formula; symmetry; case; functional; remark; result; expt.
HfZrTiO6; P3m1; -; r²SCAN+D3(BJ); without LO-TO splitting; highest Γ-point phonon frequency 596 1/cm; -
Ni4AlGe3; Im-3m; -; PBEsol+DMFT; -; "long-time d-shell moment in the paramagnet (maximum over sites) 0.029 μ_B; maximum instantaneous local moment of a d shell 0.945 μ_B; quasiparticle mass enhancement 1/Z 1.146"; -
Sn3Se4Te2; P-3m1; -1.6% strain applied along the [11-20] axis; HSE06+D3(BJ); -; calculated electronic band gap 0.00 eV; -
InAlGa2N3As; Pm; -; r²SCAN; -; volume 14.7 Å3/atom; -
MgPbCdO2ICl; Cm; -; r²SCAN+rVV10; -; volume 21.2 Å3/atom; -
Fe7Ga; I4/mmm; -; HSE06; -; calculated electronic band gap 0.00 eV; -
TaRhIrAl; Pmmm; -; r²SCAN; -; formation energy from the elements -0.67 eV atom⁻¹; -
In2Te2BrI; Cm; -; DD-r²SCANH; -; calculated electronic band gap 2.59 eV; -
LaNiAl; P-62m; -; SevenNet-0 (machine-learned potential); -; volume 20.1 Å3/atom; -
hcp Ni; P63/mmc; +1.5% shear strain between [1-100] and [11-20]; LDA (VWN); -; net spin moment 0.62 μ_B/atom; unstrained Ni (Fm-3m): saturation moment per atom 0.606 μB (extrapolated to 0 K)
WPd4; I4/m; -; PBEsol+DMFT; -; "long-time d-shell moment in the paramagnet (maximum over sites) 0.019 μ_B; maximum instantaneous local moment of a d shell 0.770 μ_B; quasiparticle mass enhancement 1/Z 1.028"; -
Ti3MoC2As2; P3m1; -; PBEsol; doubtful; "phonon contribution to the basal-plane electrical resistivity at 300 K 37.13 micro-ohm cm; c-axis ρe-ph at 300 K 33.55 micro-ohm cm; EPC constant λ 0.134; electron mean free path λ (300 K) 12.45 nm"; -
BeCd2Te3; Cmc2_1; -; TASK; -; calculated direct gap Eg,dir 2.674 eV; -
Mg2ZnO3; Immm; +0.8% strain applied along the [001] axis; r²SCAN; -; "strain-induced change in total energy 0.523 meV atom⁻¹; σ (uniaxial, tension positive) 2.285 GPa"; -
rhombohedral potassium niobate; R3m; -; MACE-MPA-0 (machine-learned potential); -; volume 13.7 Å3/atom; KNbO3 (P4mm): volume 12.98 Å³/atom (diffraction)
Pd8Te; I4/mmm; -; GFN1-xTB (tight binding); -; softest optical mode frequency at q = 0 (negative if unstable) 87.52 1/cm; -
CaCd2ZnTe4; I-4; -; r²SCAN; -; "crystallographic density Dx 4.903 g/cm^3; average nearest-neighbor distance 2.764 Å; unit cell dimension a 6.554 Å; c-axis lattice parameter 13.26 Å; average Ca-site bond length (4 nearest neighbors) 3.032 Å"; -
CdZn4SSe4; I-4m2; -; HSE06; -; "unit cell dimension a 4.042 Å; c-axis lattice parameter 28.82 Å; crystallographic density Dx 5.090 g/cm^3; average nearest-neighbor distance 2.460 Å"; -
AgAl3; Pmmm; -; HSE06; -; density of electronic states g(E) within roughly 0.2 eV on either side of the Fermi level 0.293 states/eV per atom; -
Ca2Pt3Au3Al4; Cmmm; -; r²SCAN; -; volume 18.5 Å3/atom; -
NaAl2S3I; Cm; -2.25% equibiaxial strain in (001); r²SCAN; -; "strain-induced change in total energy 6.154 meV atom⁻¹; average in-plane stress (tensile positive) -1.707 GPa"; -
HgIn4Sb4S; R3m; -; PBEsol; -; volume 32.9 Å3/atom; -
Cu3Ag; I4/mmm; using the Pd3Ag cell parameters; r²SCAN; -; intrinsic resistivity at 300 K 6.2 micro-ohm cm; -
Sr4MnPdO6; C2/m; -; HSE06; doubtful; Debye temperature derived from elastic moduli 420.9 K; -